First-principles data

Task: estimate the PBE result for Mg15Gd2 (space group R-3m).
Answer: largest atomic magnetic moment 7.15 μ_B, net magnetization 0.00 T, magnitude of the spin polarization at the Fermi level 0.0 % and energy gain of the FM state over the most stable alternative spin configuration -11 meV per magnetic atom

Task: estimate the r²SCAN result for MgSeO3 (space group Pnma).
Answer: calculated VBM–CBM gap 4.7 eV

Q: What does r2SCAN+U give for BaCrSi4O10 (space group P4/ncc) (remark: the magnetic order is undecided)?
A: The magnetic moment is 0.0 Bohr magnetons per atom.

Task: estimate the r²SCAN result for GaPr2 (space group P63/mmc).
Answer: E_f -0.4 eV/atom

Q: What does r2SCAN+rVV10 give for TcK2Cl6 (space group P21/c)?
A: The volume is 26 A^3/atom.

Q: What does r2SCAN+rVV10 give for Ni5Bi2O12 (space group C2/m)?
A: The E_f is -1.1 eV/atom.

Q: What does PBE give for K2S2O7 (space group P1)?
A: The decomposition energy ΔEd (compound minus competing phases) is 9 meV per atom.

Q: What does r2SCAN+rVV10 give for VLiCl2F4 (space group I4/mmm)?
A: The E_f is -2.5 eV/atom.

Task: estimate the HSE06 result for FeNa2SiS4 (space group I-4).
Answer: calculated VBM–CBM gap 3.3 eV

Q: What does r2SCAN+rVV10 give for Fe2Sr3O5 (space group Immm)?
A: The largest atomic magnetic moment is 3.29 μ_B, the net magnetization is 0.00 T and the energy gain of the FM state over the most stable alternative spin configuration is -114 meV per magnetic atom.
Experimentally, it has an ordered moment of 2.76 μB (for Fe, at 1.4 K, by neutron diffraction, on a powder).

Q: What does r2SCAN+rVV10 give for AcScS3 (space group Pnma)?
A: The volume is 24 A^3/atom.

Task: estimate the PBE result for CaSrF4 (space group I41/amd).
Answer: E_f -3.9 eV/atom